We ran r²SCAN on a neutral Ta vacancy in θ-TaN (P-6m2) (36-atom cell) and found that its mean outward relaxation of the nearest neighbours around the defect is 0.100 Å and its max. displacement of host atoms is 0.156 Å. When N incorporated on the O sublattice (next to 3 Sn and 1 Zn) in orthorhombic ordered Mg0.5Zn0.5Sn2O5 (Amm2, orthorhombic) (10% N-doped) is calculated with r²SCAN, the calculated widest gap in the density of states around EF is 1.080 eV and the calculated energy of the lowest unoccupied state relative to the highest occupied state is 1.080 eV. When trigonal Hg3Zn3Se3Te2S (P31m, trigonal) is calculated with r²SCAN+D3(BJ), the electron band mass is 0.05 m_0. When alpha-ZnP2 (P43212, tetragonal) is calculated with GGA-PBEsol, the lattice parameter a is 5.027 Å, the unit cell dimension c is 18.37 Å, the density is 3.644 g/cm³, the ⟨dNN⟩ is 2.226 Å and the minimum interatomic distance is 2.172 Å. Experiment gives it a = 5.059, c = 18.506 Å and a density of 3.51 g/cm³ (tetragonal).